Simulation summary

When Cd₂Pb₂AsP₂Sb in No. 5 is calculated with DFT-PBEsol, the volume is 29.3 Å³/atom.
We ran AM05 on Ta in No. 229 and found that its volume is 17.6 Å³/atom. Measurements on it find a volume of 18.01 Å³/atom (diffraction).
We ran SOGGA on tin oxide (SnO₂) in No. 40 and found that its volume is 22.1 Å³/atom. Experimentally, SnO2 (P42/mnm) has a volume of 11.91 Å³/atom (diffraction).
We ran DFT-PBEsol on iron cobalt aluminum carbide (FeCo₂AlC) in No. 123 (-2% biaxial strain parallel to (100)) and found that its volume is 9.7 Å³/atom.
We ran MACE-MPA-0 (machine-learned potential) on antiperovskite Mn₃ZnN in No. 221 and found that its volume is 11.1 Å³/atom. In experiments on it, the volume is 11.88 Å³/atom (diffraction).
When Mg₃Zn₃Se₅Te in No. 156 is calculated with B3PW91, the volume is 25.8 Å³/atom.
We ran DFT-PBEsol on LaGaOSe₂ in No. 39 and found that its volume is 21.0 Å³/atom.
When magnesium mercury zinc telluride (Mg₂HgZnTe₄) in No. 25 (+1.6% biaxial strain parallel to (100)) is calculated with DFT (LDA), the volume is 32.3 Å³/atom.
We ran optB86b-vdW on intermetallic NbCoNiAl in No. 216 (external pressure of 4.5 GPa) and found that its volume is 12.8 Å³/atom.
When potassium rubidium magnesium arsenide (KRbMg₂As₂) in No. 99 is calculated with DFT (LDA), the volume is 26.0 Å³/atom.
We ran DFT-HSE06 on lead oxide (PbO₂) in No. 58 (external pressure of 3 GPa) and found that its volume is 13.6 Å³/atom. Measurements on PbO2 (P42/mnm) at ambient pressure find a volume of 13.87 Å³/atom (diffraction).
When intermetallic Ca₂Rh₃Ni in No. 166 (-2% uniaxial deformation along [11̄00]) is calculated with DFT-HSE06, the volume is 16.8 Å³/atom.
When yttrium scandium gallium nitride (YSc₂Ga₂N₅) in No. 166 is calculated with DFT-r2SCAN, the volume is 11.2 Å³/atom.
When strontium rhodium antimonide (SrRhSb) in No. 194 is calculated with r2SCAN+rVV10, the volume is 26.3 Å³/atom.
We ran DFT-PBEsol on LuHfNO2 in I212121 and found that its volume is 12.6 Å³/atom.
We ran DFT-r2SCAN on Sr₂CuO₂F in No. 166 and found that its volume is 18.3 Å³/atom.